{"compound": "Zn3InO4", "space_group": "I-42m, No. 121", "system": "spin-orbit: if heavy", "method": "anisotropic Eliashberg theory in r²SCAN", "anisotropic Eliashberg T_c (r2SCAN, with any spin-orbit correction) [K]": 1.3}
{"compound": "Ga2Al3SeI9", "space_group": "P3, No. 143", "method": "r²SCAN", "formation enthalpy [eV per atom]": -0.68}
{"compound": "BeTe", "space_group": "P63mc, No. 186", "method": "G0W0@r²SCAN (with r²SCAN's spin-orbit coupling added)", "calculated lowest direct G₀W₀ quasiparticle gap including SOC [eV]": 3.91, "calculated G0W0+SOC direct–fundamental gap difference [eV]": 0.77}
{"compound": "InS", "space_group": "P31m", "method": "r²SCAN", "calculated E_g [eV]": 0.47, "experiment": "InS (β, orthorhombic, Pnnm): band gap = 2.07 eV (indirect)"}
{"compound": "KCaHS", "space_group": "R3m, No. 160", "method": "GGA-PBEsol", "modulus of elasticity in shear [GPa]": 13, "E [GPa]": 32}
{"compound": "ilmenite-type LiAsO3", "space_group": "R-3, No. 148", "method": "HSE", "net spin moment [μB per atom]": 0.00}
{"compound": "beta-Si3N4", "space_group": "P63/m", "system": "temperature: 300, grain: 20", "method": "GGA-PBEsol", "κ_L along the c axis at room temperature from the phonon BTE with PBEsol [W/mK]": 253.24, "experiment": "thermal conductivity = 180 W/(m K) (along c, 300 K)"}
{"compound": "ZnIn3AsSe4", "space_group": "R3m", "method": "r²SCAN", "formation enthalpy [eV per atom]": -0.67}
{"compound": "Zn2TiGeN4", "space_group": "I-4, No. 82", "method": "HSE", "net spin moment [μB per atom]": 0.00}
{"compound": "Zn2Sb3As", "space_group": "P21/c, No. 14", "system": "temperature: 300", "method": "Boltzmann equation in r²SCAN", "r2SCAN BTE lattice thermal conductivity at room temperature, averaged over x, y and z [W/mK]": 5.66, "lattice thermal conductivity along the least conductive direction at room temperature (BTE, r2SCAN) [W/mK]": 4.49, "ratio of largest to smallest principal lattice thermal conductivity at room temperature from the phonon Boltzmann equation at the r²SCAN level": 1.65, "mean phonon Γ/ω at room temperature (r2SCAN BTE) [%]": 1.16, "Wigner coherence term as a fraction of the total lattice thermal conductivity at room temperature (r2SCAN, Boltzmann transport) [%]": 2.29}
{"compound": "ZnIn2Ga2O7", "space_group": "P63mc, No. 186", "method": "HSE", "calculated E_g [eV]": 3.01, "experiment": "ZnIn2Ga2O7 (amorphous): band gap = 3.3 eV (film, nominal composition from sputtering target)"}
{"compound": "orthorhombic NH4H2PO4", "method": "r²SCAN+rVV10", "mean atomic volume [Å³/atom]": 9.6, "experiment": "volume = 8.85 Å³/atom (diffraction)"}
{"compound": "Cs2TiSnW2O8(AsO4)2", "space_group": "P1, No. 1", "method": "r²SCAN", "modulus of elasticity in shear [GPa]": 17, "E [GPa]": 38}
{"compound": "AgSbO3", "space_group": "F-43m, No. 216", "method": "r²SCAN", "modulus of elasticity in shear [GPa]": 74, "E [GPa]": 191}
{"compound": "ZnSiO3", "space_group": "Pnma, No. 62", "method": "r²SCAN", "modulus of elasticity in shear [GPa]": 157, "E [GPa]": 397}
{"compound": "MnIrAl4", "space_group": "Pmmm, No. 47", "method": "r²SCAN", "formation enthalpy [eV per atom]": -0.53}